ZrTaHfSi6 in P2, on the lattice of HfTaVSi6 | vdW-DF-cx | density of states N(E) averaged over approximately EF ± 0.2 eV: 0.254 states/eV per atom
AlZnBO4 in I-4, at 4 GPa | hybrid DFT (HSE06) | theoretical band gap: 6.2 eV
AgTlSe in P4/nmm | DFT (PBEsol) | C11: 52.66 GPa | C12: 22.38 GPa | C13: 32.75 GPa | C33: 42.95 GPa | C44: -1.32 GPa
spinel GeSi2N4, at 7.5 GPa | PBEsol+D3(BJ) | volume: 9 Å3/atom
Ta3AlC2 in P63/mmc, +0.5% uniaxial strain along [0001] | PET-OMAD-S (machine-learned potential) | volume: 13 Å3/atom; vs experiment: unstrained Ta3AlC2 (P63/mmc): volume 13.32 Å³/atom (293 K, diffraction)
Sn2HfS5Se in Cm, -4.5% uniaxial strain along [001], other dimensions held | r2SCANh | theoretical minimum direct band gap: 1.823 eV
ZrScN in P-6m2, +1.5% biaxial strain in the (11-20) plane | PET-MAD-S 1.6 (machine-learned potential) | strain-induced change in total energy: 5.172 meV atom⁻¹ | average in-plane stress (tensile positive): 3.112 GPa
Sn3In5Ni4 in P-43m | DFT (PBEsol) | θD from elastic constants: 281.2 K
Mg3CdO4 in Cmmm | DFT (r2SCAN) | volume: 10 Å3/atom
hR24-tungsten triboride | DFT (PBEsol) | heat of formation: -0.3 eV/atom
NaPbSeI in R3m | AM05 (remark: doubtful: it includes the strain energy of another functional's geometry) | heat of formation: -0.9 eV/atom
Cd4SeTe3 in Cmmm | revTPSS | density of states N(E) averaged over approximately EF ± 0.2 eV: 0.422 states/eV per atom
alpha-Cr2Ti, +3.38% shear strain between [001] and [110] | DFT (r2SCAN) | density of states N(E) averaged over approximately EF ± 0.2 eV: 0.487 states/eV per atom | strain-induced change in total energy: 4.123 meV atom⁻¹ | shear stress σs: 2.913 GPa
ScAlO3 in P21/m, +3% biaxial strain in the (100) plane | rigid-ion Morse (force field) | volume: 12 Å3/atom; vs experiment: unstrained ScAlO3 (Pnma): volume 9.30 Å³/atom (283 K, diffraction)
SnGe5S2Te4 in Cm | DFT (PBEsol) | mh* (harmonic average over directions): 0.121 m_0 | shear modulus (VRH average): 28.25 GPa | Hill-averaged Young's modulus: 69.69 GPa | ν_VRH: 0.233 | vL (polycrystal): 3.714 km s⁻¹
CuAu2Mg3 in Cmmm | HSEsol | density of states N(E) averaged over approximately EF ± 0.2 eV: 0.252 states/eV per atom
Y2SSeH2 in P-3m1 | WC | effective mass of electrons: 0.29 m_0
NiTi2Si2 in P4/mbm | hybrid DFT (HSE06) | volume: 14 Å3/atom
Bi3Cs3SeS5 in Cm | r2SCAN+D4 | effective mass of electrons: 0.24 m_0
Cd7MgS8 in P3m1 | DFT (PBEsol) | volume: 24 Å3/atom
Mn3FeAl4 in P4/mmm, +3% biaxial strain in the (110) plane | DFT (PBEsol) | perpendicular strain ε⊥ along the (110) normal: -1.956 %
GaAl3P3Sb in Amm2 | DFT (PBEsol) | heat of formation: -0.4 eV/atom
Mg2AgZn2Hg in C2/m | DFT (PBEsol) | density of states N(E) averaged over approximately EF ± 0.4 eV: 0.271 states/eV per atom | shear modulus (VRH average): 35.60 GPa | Hill-averaged Young's modulus: 92.34 GPa | Γ-point frequency of the computational cell's topmost phonon branch: 257.8 cm⁻¹ | ν_VRH: 0.297 | vL (polycrystal): 4.044 km s⁻¹
TiNbGe2 in P2/m | GAM | volume: 16 Å3/atom
tantalum(V) oxide in Cmmm, +1.2% shear strain between [100] and [010] | PET-MAD-S 1.6+D3(BJ) (machine-learned potential) | strain-induced change in total energy: 0.084 meV atom⁻¹ | shear stress σs: 0.142 GPa
Pb2Lu2O7 in Fd-3m, on the lattice of Lu2Sn2O7 | DFT (PBEsol) | theoretical minimum direct band gap: 1.258 eV
Au3Lu2Ca in P4/mmm | hybrid DFT (HSE06) | density of states N(E) averaged over approximately EF ± 0.2 eV: 0.487 states/eV per atom
cubic BZO | OFR2 | volume: 15 Å3/atom; vs experiment: volume 14.73 Å³/atom (diffraction)
Rb2SeBr4 in I4/mmm | DFT (r2SCAN) | volume: 38 Å3/atom
A15 V3Ge in Pm-3n | WC | density of states N(E) averaged over approximately EF ± 0.2 eV: 1.573 states/eV per atom
NbFr2SeCl5 in I4mm, -1.5% uniaxial strain along [001] | DFT (r2SCAN) | strain-induced change in total energy: 0.295 meV atom⁻¹ | tension-positive uniaxial stress: -0.179 GPa
InScN2 in Pmmn, at 2 GPa | DFT (r2SCAN) | frequency of the lowest Γ-point optical mode (negative values denote imaginary frequencies): 119.5 cm⁻¹ | mean κ_lat (T = 300 K): 14.36 W m⁻¹ K⁻¹ | directionally averaged lattice thermal conductivity at 300 K without isotope scattering: 14.37 W m⁻¹ K⁻¹